First-principles data

We ran PBEsol+DMFT on tetragonal AuCuRb2Cl2Br4 in I4/mmm, no. 139 and found that its calculated band gap is 1.94 eV. When monoclinic Hf8C2N3 in C2/m, no. 12 is calculated with HISS, the calculated band gap is 0.00 eV. When monoclinic Ga5InTe4S2 in Cm, no. 8 is calculated with BEEF-vdW, the calculated band gap is 0.99 eV. We ran DFT-HSE06 on the (100) tetragonal UCs2O4 surface in I4/mmm, no. 139 (8.7 Å film) and found that its calculated band gap is 3.38 eV. When a sheet of In5GaTeSe5 in Cm (1 layer) is calculated with HSE06+D3, the calculated band gap is 2.17 eV. We ran HSE06+D3 on WMoS2Se2 in P2/m and found that its calculated band gap is 1.37 eV. As measured, WMoS2Se2 (alloy, P63/mmc) has an optical gap of 1.74 eV (nanostructure, UV-Vis absorbance). We ran HSE12 on the (110) tetragonal Ir4Ti4Zr5 surface in I4/m, no. 87 (7.5 Å film) and found that its calculated band gap is 0.00 eV. We ran DFT-HSE06 on the (110) tetragonal Ga2CuPdBa surface in P4/nmm, no. 129 (6.5 Å film) and found that its calculated band gap is 0.00 eV. When monoclinic Cu2CsCl2I in P2_1/m, no. 11 is calculated with DFT-r2SCAN, the calculated band gap is 2.47 eV. We ran DFT-r2SCAN on the (001) tetragonal InK4Br5 surface in I4/m, no. 87 (6.5 Å film) and found that its calculated band gap is 4.26 eV. When the (010) monoclinic Rb2HOBr surface in P2_1/m, no. 11 (8.8 Å film) is calculated with DFT-PBEsol, the calculated band gap is 3.14 eV. We ran OFR2 on Ba4Cu4P2SbAs in Imm2 and found that its calculated band gap is 0.00 eV.